CsScCl<sub>3</sub> [Pm-3m, no. 221] by PBE → cell volume per atom 28 Å³/atom [measured: CsScCl3 (P63/mmc): volume = 28.28 Å³/atom (diffraction)]
HfZr<sub>3</sub>O<sub>8</sub> [I-42m, no. 121] by MACE-MPA-0 (machine-learned potential) → cell volume per atom 12 Å³/atom
Zn<sub>2</sub>STe (11-20) surface [R3m, no. 160], 4.0 Å film by LDA → electron affinity (EA) 3.0 eV
CsBaI<sub>3</sub> (001) surface [Pnma, no. 62], 10.1 Å film by PBEsol → electron affinity (EA) 1.9 eV
WMoSe<sub>4</sub> [P-6m2, no. 187] by vdW-DF-cx → calculated widest DOS gap near the Fermi level E<sub>F</sub> 0.946 eV, calculated highest occupied to lowest unoccupied eigenvalue gap 0.946 eV [measured: Mo0.5W0.5Se2 (monolayer, P63/mmc): optical gap = 1.63 eV (monolayer, 12 K, photoluminescence)]
SnHfGe<sub>2</sub> [R3m, no. 160] by PBEsol (remark: doubtful: the average over energy may be far from the value at the Fermi level itself, and can even change the other way) → electronic density of states near the Fermi level (within about 0.4 eV) 0.313 states/eV per atom
CoNi<sub>2</sub>Cu [Pmm2, no. 25] by SevenNet-0 (machine-learned potential) → Voigt–Reuss–Hill shear modulus 58.73 GPa, isotropic Young's modulus in the Voigt–Reuss–Hill (VRH) scheme 159.8 GPa, ν<sub>H</sub> 0.360, polycrystalline longitudinal elastic wave velocity v<sub>l</sub> 5.484 km/s, polycrystalline shear wave velocity 2.562 km/s, Debye temperature from elastic constants 384.6 K
CuAlTe2 [I-42d], (110) surface, 8.6 Å film by revPBE+D3(BJ) (remark: doubtful: it includes the strain energy of another functional's geometry) → E<sub>surf</sub> 0.6 J/m^2
ScGaO3 [Cm], neutral Cu interstitial, 30-atom cell by PBE → maximum host-atom displacement Δr<sub>max</sub> 0.649 angstrom
Fe (iron) [Fd-3m, no. 227] by PBE → electronic density of states near the Fermi level (within about 0.2 eV) 0.969 states/eV per atom, electron spin polarization in an energy window around E<sub>F</sub> -35.90 %, max. atomic spin moment m<sub>s</sub> 2.917 Bohr magnetons [measured: Fe (γ, Fm-3m): ordered moment = 0.7 μB (for Fe, neutron diffraction)]
CuPt-type Ga<sub>2</sub>AsSb, neutral As<sub>i</sub>, 28-atom cell, from the pure elements by PBEsol → formation energy E<sub>f</sub> 2.4 eV
SrCa<sub>3</sub>O<sub>4</sub> (010) surface [C2/m, no. 12], 3.4 Å film by PBE+D3 → calculated min. direct gap 2.302 eV
Sc<sub>3</sub>In<sub>2</sub>N<sub>5</sub> (110) surface [I4/mmm, no. 139], 9.1 Å film by vdW-DF-C09 → ionization energy 4.1 eV
A15 trimolybdenum silicide [Pm-3n, no. 223], As<sub>Si</sub>, 1 in 8 by PBE → electronic density of states near the Fermi level (within about 0.4 eV) 0.508 states/eV per atom
SnSiGeO<sub>6</sub> [P1, no. 1] by PBEsol → effective mass of electrons 0.47 m_e
PdAuSn<sub>8</sub> [C222, no. 21] by SevenNet-0 (machine-learned potential) → lowest zone-centre optic mode frequency (negative when imaginary) 18.83 cm⁻¹
AlBN2 [P-4m2], Si substituting for Al, 1 in 8 by PBEsol → substitutional energy 1.7 eV
anti-Th3P4-type La<sub>4</sub>Sb<sub>3</sub>, Bi<sub>Sb</sub>, 1 in 12 by LDA → electronic density of states near the Fermi level (within about 0.4 eV) 0.855 states/eV per atom
γ-TiCu (110) surface [P4/nmm, no. 129], 4.4 Å film by LDA → electronic density of states near the Fermi level (within about 0.2 eV) 1.238 states/eV per atom
InGa<sub>5</sub>N<sub>6</sub> [Cm, no. 8], neutral V<sub>N</sub> (site 1 of 6), 36-atom cell by PBEsol → average nearest-neighbor outward relaxation at the defect site -0.084 angstrom, maximum host-atom displacement Δr<sub>max</sub> 0.240 angstrom
BeZnS<sub>2</sub> (11-20) surface [R3m, no. 160], 7.2 Å film by PBEsol → mean nearest-neighbour (NN) spacing 2.106 angstrom, vertical distance between the film's topmost and bottommost nuclei 6.016 angstrom, smallest interatomic separation 2.025 angstrom
Mg<sub>3</sub>Hg<sub>2</sub>ZnS<sub>6</sub> [P3m1, no. 156], Li<sub>Hg</sub> (site 1 of 2), 1 in 6 by LDA (remark: doubtful: it includes the strain energy of another functional's geometry) → substitutional energy -1.1 eV
TiAsCl [P3m1, no. 156] by r2SCAN+rVV10 (remark: doubtful) → effective mass of electrons 5.15 m_e
GaAlN<sub>2</sub> [P3m1, no. 156], Mn<sub>Al</sub> (site 2 of 2), under +2% of biaxial strain in the (0001) plane, 25% Mn by PBE → lattice parameter a 3.237 angstrom, lattice constant c 10.26 angstrom, ⟨d<sub>NN</sub>⟩ (dopant site, 4-fold coordination) 1.982 angstrom, ΔV<sub>atom</sub>/V<sub>atom</sub> 0.865 %